Calculated properties

[DFT (PBEsol)] tetragonal Ni2BaAs2 [I4/mmm], at 20 GPa: unit-cell edge length a = 4.038 Å, lattice constant c = 9.646 Å, ρ_calc = 8.542 g/cm³, ⟨d_NN⟩ = 2.468 Å, mean Ni-site bond distance (CN = 4) = 2.299 Å
[DFT (PBE)] trigonal ordered Mg0.25Zn0.75O [P3m1]: lowest ω_opt(Γ) (< 0 if imaginary) = 73.20 cm⁻¹
[GFN1-xTB (tight binding)] tetragonal NiCoSi4 [P4/nmm]: average volume per atom = 14.3 Å3/atom
[r2SCAN+rVV10] monoclinic VTaO5 [Pm], at 4.5 GPa (remark: doubtful): CBM effective mass = 1.45 m₀
[DFT (PBEsol)] tetragonal Cu2SiO4 [I4_1/amd], +1.5% [001] uniaxial strain (remark: doubtful): near-Fermi-level density of states (DOS, window half-width ≈ 0.4 eV) = 0.275 states/eV per atom, uniaxial stress σ (positive in tension) = 0.155 GPa
[GLLB-SC] monoclinic ordered In0.5Ga0.5N [Cm], +3% [100] uniaxial strain: direction-averaged hole mass m_h (harmonic mean) = 0.226 m₀
[DFT (r2SCAN)] orthorhombic Co2MgO4 [Pmmn], (100) in-plane biaxial strain of -1.2%: theoretical minimum direct band gap = 1.459 eV
[DFT (PBE)] α-Mg3Sb2: average volume per atom = 26.9 Å3/atom; vs lab value: volume 26.18 Å³/atom (diffraction)
[DFT (PBE)] tetragonal AlGaCu2Se4 [I-4]: unit-cell edge length a = 5.666 Å, lattice constant c = 11.21 Å, ρ_calc = 4.981 g/cm³, ⟨d_NN⟩ = 2.439 Å, shortest Se–neighbor distance in the first coordination shell = 2.434 Å, longest Se bond length in the first coordination shell = 2.468 Å
[revPBE] matlockite-type SrFCl, (001) in-plane biaxial strain of +2.4%: theoretical minimum direct band gap = 6.172 eV
[DFT (PBEsol)] monoclinic Nb6C5: ρ_calc = 7.836 g/cm³, ⟨d_NN⟩ = 2.132 Å, unit-cell edge length a = 5.442 Å, cell length b = 9.405 Å, lattice constant c = 5.429 Å, β (conventional cell) = 109.6 °; vs lab value: a = 5.447, b = 9.435, c = 5.447 Å (diffraction, on the paper's own axes)
[EAM (force field)] monoclinic AgW3 [P2/m]: lowest ω_opt(Γ) (< 0 if imaginary) = 83.89 cm⁻¹
[DFT (PBEsol)] monoclinic CuAl [P2_1/m], (010) in-plane biaxial strain of -2% (remark: doubtful): ΔE vs. the undeformed cell = 7.972 meV per atom
[DFT (PBE)] HfZrNi6 [P-6m2], +2% uniaxial strain along [11-20]: average volume per atom = 13.2 Å3/atom
[SevenNet-0 (machine-learned potential)] Li3P [Fm-3m]: average volume per atom = 13.2 Å3/atom; vs lab value: Li3P (P63/mmc): volume 14.63 Å³/atom (167 K, diffraction)
[r2SCAN+rVV10] rhombohedral GeBi2As2I2 [R-3m]: average volume per atom = 30.0 Å3/atom